First-principles data

## Fe-Co-Ni compound FeCoNi (space group Amm2, #38), ε_biax = -3% in the (001) plane
GGA-PBEsol results
maximum first-shell bond length around nickel: 2.568 Å
strain perpendicular to the (001) plane: 3.000 %

## K2AgFeF6 (space group Fm-3m), +2% uniaxial strain along [111]
CHGNet 0.3.0 (machine-learned potential) results
remark: not the ground state
V/N: 16.8 Å³ per atom

## lutetium indium gallium oxide Lu₂InGaO₆ (space group P-6m2, #187)
GGA-PBE results
directionally averaged hole effective mass (harmonic mean): 1.268 mₑ

## zinc silicon nitride (space group R3m, #160)
PET-MAD-S 1.6+D3(BJ) (machine-learned potential) results
V/N: 10.3 Å³ per atom

## GdMn8Fe4 (space group I4/mmm)
PBE+U results
net magnetization: 0.24 μB/atom

## titanium zirconium vanadium silicide Ti₂ZrVSi₄ (space group Pmmm, #47)
DFT-LDA results
electronic DOS in a window of about ±0.2 eV centered on the Fermi energy: 0.606 states/eV per atom

## strontium aluminum zirconium oxide SrAl₂ZrO₆ (space group P4/mmm, #123)
r2SCAN+D3(BJ) results
electron effective mass m*: 0.64 mₑ

## W6AlSiC4 (space group P-6m2)
MACE-MPA-0 (machine-learned potential) results
V/N: 12.0 Å³ per atom

## indium aluminum oxide InAlO₃ (space group R32, #155)
r²SCAN results
V/N: 10.5 Å³ per atom

## B1 beryllia
GGA-PBE results
V/N: 6.0 Å³ per atom
experimental value: BeO (P63mc): volume = 6.90 Å³/atom (diffraction)

## cubic perovskite BTO, ε_biax = +2.4% in the (001) plane
rigid-ion Morse (force field) results
V/N: 13.1 Å³ per atom
experimental value: unstrained BaTiO3 (Pm-3m): volume = 13.14 Å³/atom (298 K, diffraction)

## tantalum vanadium oxide TaVO₅ (space group Pm, #6)
GGA-PBE results
calculated band gap E_g: 0.66 eV

## Ni-Cu-Zn compound NiCuZn₂ (space group Pmmm, #47)
AM05 results
lowest zone-centre optic mode frequency (negative when imaginary): 142.4 cm⁻¹

## Li-Sc-Nb-Rh compound Li₂ScNbRh₄ (space group R-3m, #166)
GGA-PBE results
unit cell dimension a: 4.376 Å
unit-cell edge length c: 21.33 Å
volumetric mass density: 7.936 g/cm^3
mean nearest-neighbour distance: 2.626 Å

## NiAs-type SnCu (space group P63/mmc), +1% uniaxial strain along [0001]
LAK results
electronic DOS in a window of about ±0.2 eV centered on the Fermi energy: 0.292 states/eV per atom
mean magnitude of the group velocity on the Fermi surface: 11.69 10⁵ m/s

## Ag₄AsSb (space group P4mm, #99), -3% [100] uniaxial strain
PET-OMat-S (machine-learned potential) results
strain energy: 1.892 meV atom⁻¹
uniaxial stress (+ tensile, − compressive): -0.936 GPa

## titanium tantalum niobium carbide TiTa₂NbC₄ (space group P2/m, #10), ε_biax = +1.5% in the (001) plane
GGA-PBEsol results
V/N: 10.9 Å³ per atom

## iron nickel boride Fe₇NiB₄ (space group Amm2, #38), P = 2.5 GPa
GGA-PBE results
unit cell dimension a: 4.209 Å
unit-cell edge length b: 7.100 Å
unit-cell edge length c: 7.138 Å
volumetric mass density: 7.673 g/cm^3
mean nearest-neighbour distance: 2.114 Å
minimum first-shell distance around Fe: 2.135 Å

## GeMg₂O₆Si (space group R3, #146), ε_biax = -2.4% in the (0001) plane
GGA-PBEsol results
strain perpendicular to the (0001) plane: 1.288 %

## lanthanum yttrium oxide (space group C2/m, #12), ε_biax = -2% in the (001) plane
r²SCAN results
calculated band gap E_g: 4.34 eV

## MnV2O6 (space group C2/m)
PBE+U results
maximum local spin moment: 4.417 μB

## InSbO2 (space group R-3m)
GGA-PBE results
V/N: 17.5 Å³ per atom

## lanthanum lutetium oxide (space group P3m1, #156), ε_biax = +2.4% in the (0001) plane, all other strains zero
MACE-MPA-0 (machine-learned potential) results
lowest zone-centre optic mode frequency (negative when imaginary): 74.19 cm⁻¹

## Fe-Pt-Pd compound Fe₂PtPd (space group P4/mmm, #123), ε_biax = -2% in the (100) plane
optB86b-vdW results
calculated band gap E_g: 0.00 eV

## γ-iron
PBE+rVV10L results
net magnetization: 1.01 μB/atom
experimental value: Fe (fcc, Fm-3m): saturation moment per atom = 2.5 μB (film, metastable fcc, epitaxial, high-spin, lattice constant 3.65 A)

## tungsten molybdenum selenide WMoSe₄, two-dimensional crystal
GGA-PBEsol results
IP: 5.20 eV

## barium silver oxide BaAg₂O₂ (space group P-3m1, #164)
GGA-PBE results
remark: without LO-TO splitting
highest optical phonon frequency at Γ: 320 cm⁻¹

## ruthenium palladium nickel silicide Ru₂PdNiSi₈ (space group P2/m, #10)
PET-OMat-S (machine-learned potential) results
E_f: -0.31 eV/atom

## Pd2CdAl3 (space group Fmm2)
GGA-PBEsol results
volumetric mass density: 6.720 g/cm^3
mean nearest-neighbour distance: 2.609 Å
unit cell dimension a: 5.422 Å
unit-cell edge length b: 8.802 Å
unit-cell edge length c: 8.412 Å
average of the 15 shortest interatomic distances from the Cd site: 3.079 Å

## calcium phosphide (space group P-3m1, #164), +1% [11-20] uniaxial strain
DFT-LDA results
electron effective mass m*: 0.55 mₑ

## Fe₂O₃S₃Y₂ (space group P-4m2, #115)
CHGNet 0.3.0 (machine-learned potential) results
lowest zone-centre optic mode frequency (negative when imaginary): -132.9 cm⁻¹

## RbAu4Ga6 (space group P-6m2)
GGA-PBEsol results
V/N: 19.1 Å³ per atom